MACE-MPA-0 (machine-learned potential) gives CoIrAgCu [No. 156] (remark: without LO-TO splitting) a highest zone-center phonon of 223 cm⁻¹.
HSE06@PBE predicts that GaB₂AsSb₂ [No. 44] has a theoretical band gap of 0.9 eV.
DFT-r2SCAN gives A15 Cr₃Si a volume of 11 Å³ per atom. Experiment gives it a volume of 11.81 Å³/atom (diffraction).
PBE+D3(BJ) predicts that BiTaC₂ [No. 186] (remark: doubtful) has a density of states within about 0.2 eV of the Fermi level of 0.199 states/eV per atom.
MACE-MPA-0 (machine-learned potential) predicts that Ti₂Co₂NiSi₄ [No. 156] (+0.75% biaxial strain in the (11-20) plane) has an energy relative to the unstrained cell of 1.029 meV/atom and a mean in-plane stress, positive in tension of 1.556 GPa.
PBE+D3(BJ) gives TaSnS4 [P-3m1] a volume of 20 Å³ per atom.
DFT-PBEsol predicts that rock salt HfN [No. 225] (on the lattice of ScN) has a mean distance to the nearest neighbour of 2.236 Å and a mean distance from the Hf site to its 6 nearest neighbours of 2.236 Å.
DFT (LDA) gives MgCd2S2Se [P3m1] (-2.4% biaxial strain in the (11-20) plane) an energy relative to the unstrained cell of 7.803 meV/atom and a mean in-plane stress, positive in tension of -2.063 GPa.
DFT (LDA) gives CoCu₃ [No. 123] a density of states within about 0.2 eV of the Fermi level of 0.780 states/eV per atom, a mean Fermi velocity of 3.612 10⁵ m/s, a spin polarisation near the Fermi level of -56.11 % and a largest spin moment on one atom of 1.470 μB.
DFT-PBE predicts that NbW₂MoS₈ [No. 156] (remark: doubtful) has a density of states within about 0.4 eV of the Fermi level of 0.186 states/eV per atom.
DFT-HSE06 gives In₂AlP₃ [No. 156] (+0.8% uniaxial strain along [0001]) a theoretical smallest direct gap of 1.840 eV.
DFT-PBEsol predicts that InGa₂Al₃N₆ [No. 156] (-2% uniaxial strain along [0001]) has a mean transverse strain of 0.483 %.
PBE+D3 predicts that SnNCl [No. 156] (-2% uniaxial strain along [1-100]) has a volume of 19 Å³ per atom.
DFT-PBEsol gives Y₃In₂Al₃N₈ [No. 8] (-0.8% biaxial strain in the (001) plane) (remark: doubtful) a hole mass (harmonic mean over directions) of 0.749 m_e.
rev-vdW-DF2 gives PbSnSSe [No. 38] (+1.6% uniaxial strain along [100]) a lattice constant a of 4.359 Å, a lattice constant b of 4.176 Å, a lattice constant c of 11.71 Å, a density of 6.808 g/cm³, a mean distance to the nearest neighbour of 2.725 Å and a shortest distance from Se to its first shell of neighbours of 2.698 Å.
HSE06@PBE predicts that GaHfTaO₆ [No. 102] (at 7.5 GPa) has a theoretical smallest direct gap of 4.385 eV.
DFT-PBE predicts that LaSc₃N₄ [No. 65] (on the lattice of YSc3N4) (remark: doubtful) has a shear modulus (Hill average) of 128.8 GPa, a Young's modulus (Hill average) of 325.1 GPa, a Poisson's ratio (Hill average) of 0.262, a longitudinal speed of sound in a polycrystal of 8.477 km/s, a transverse speed of sound in a polycrystal of 4.814 km/s and an elastic Debye temperature of 690.0 K.
MACE-MPA-0 (machine-learned potential) gives AuMn [Pm-3m] (on the lattice of NiMn) an elastic constant C11 of 375.9 GPa, an elastic constant C12 of 382.1 GPa and an elastic constant C44 of 213.2 GPa.
PBEsol+U gives KLaTi₂O₆ [No. 25] (remark: doubtful) a hole mass (harmonic mean over directions) of 1.166 m_e.
vdW-DF-cx gives Ba₃Mo₂O₇ [No. 139] (-1% biaxial strain in the (110) plane) a density of states within about 0.4 eV of the Fermi level of 0.369 states/eV per atom, an energy relative to the unstrained cell of 2.542 meV/atom and a mean in-plane stress, positive in tension of -2.909 GPa.
DFT-r2SCAN gives HfTiNb₂C₂N₂ [No. 156] a volume of 11 Å³ per atom.
DFT (LDA) predicts that Pb2MgSe2Te [P-3m1] (+2.4% uniaxial strain along [0001], other dimensions held) has a theoretical smallest direct gap of 0.782 eV.
DFT-r2SCAN predicts that BaLu2MnF10 [I4/mmm] has a largest spin moment on one atom of 4.640 μB.
rSCAN predicts that La₂CoAlO₆ [No. 123] has a largest spin moment on one atom of 1.854 μB.